Crystal  Space group  System  lab value  Theory  Volume [Å³ per atom]
silver gallium telluride (AgGaTe2)  R3m  -  AgGaTe2 (I-42d): volume = 29.51 Å³/atom (diffraction)  DFT-HSE06  31.5
Rh4CuAl5  P-6m2  -  -  optB86b-vdW  14.1
Ir-Cu compound Ir4Cu  I4/m  -  -  DFT-r2SCAN  13.8
Zr5Co  P4/mmm  -  -  HSEsol  20.1
ordered W0.375Mo0.625  C2  -  -  DFT-HSE06  15.6
HfPt2Ga  P63/mmc  +1.5% biaxial strain in the (11-20) plane  -  PET-OMAD-S (machine-learned potential)  17.0
Al2InP3  P6322  -1.2% biaxial strain in the (10-10) plane  -  DFT-r2SCAN  17.6
actinium lutetium telluride (AcLuTe3)  Cmcm  -  -  DFT-r2SCAN  34.6
Al2GaB2N5  Imm2  -  -  DFT-HSE06  8.6
Ta-Al compound TaAl  Cmcm  -  -  DFT-PBEsol  16.4
Pt-Sn compound PtSn  P213  -  PtSn (P63/mmc): volume = 19.81 Å³/atom (diffraction)  DFT-r2SCAN  20.1
magnesium silver tin sulfide (MgAg2SnS4)  I-4  -  -  PET-OMat-S (machine-learned potential)  24.4
silver gold gallium selenide (AgAuGa2Se4)  I-4  -  -  DFT-r2SCAN  24.7
copper mercury lead selenide (Cu2HgPbSe4)  I-42m  -  -  DFT-HSE06  25.6
gallium aluminum antimonide (Ga4Al3Sb7)  R3m  -  -  DFT-r2SCAN  29.1
Ca2CN2I2  C2/m  -  -  PET-OMAD-S (machine-learned potential)  24.8
PbGa2S2Se2  Cccm  -  -  DFT-PBEsol  24.2
PbB2GeO6  R-3  -  -  B3LYP  11.4
Ta-Rh compound TaRh  Cmcm  -  -  PET-MAD-S 1.6 (machine-learned potential)  15.9
Fe-Al compound FeAl  Imma  ε_biax = +1% in the (001) plane  unstrained FeAl (Pm-3m): volume = 12.32 Å³/atom (diffraction)  DFT-r2SCAN  12.9
RuGa2  Fddd  at 3 GPa  -  DFT-PBEsol  13.6
cubic CaF2  -  +2% [110] uniaxial strain  unstrained CaF2 (Fm-3m): volume = 13.59 Å³/atom (diffraction)  SevenNet-l3i5 (machine-learned potential)  14.1
CO2  R-3c  at 3 GPa  CO2 (Pa-3) at ambient pressure: volume = 14.82 Å³/atom (150 K, diffraction)  r2SCAN+rVV10  11.5
Sc-Ni-Pd-In compound ScNiPdIn  F-43m  -  -  r2SCAN+rVV10  16.1
vanadium gallium fluoride (VGaF6)  R-3  -  -  TM  11.6
Mg-Ir-Cu compound Mg2IrCu3  R-3m  -  -  DFT (LDA)  13.9
LaW2SiGeC  P4mm  -  -  DFT (LDA)  16.0
ZnCu2SiS2Te2  C2  ε_biax = -0.75% in the (001) plane  -  DFT-r2SCAN  21.7
H3F2  P1  at 3 GPa  -  vdW-DF-cx  8.7
Mo-Ni compound MoNi2  Cmcm  -  -  DFT-r2SCAN  12.0
Ti-W compound Ti3W5  Im-3m  -  -  DFT-r2SCAN  15.9
Sb3GaN4  P3m1  -  -  DFT-PBEsol  15.3